Crystal; Space group; Functional; Remark; Highest zone-center phonon frequency [cm⁻¹]; measured
rock salt ytterbium(II) sulfide; Fm-3m; PBE+D3; without LO-TO splitting; 239; zone-centre TO phonon 195 cm⁻¹ (300 K)
monoclinic Ga2S3; Cc; MS2; without LO-TO splitting; 407; highest zone-centre phonon 411 cm⁻¹ (powder, infrared spectroscopy)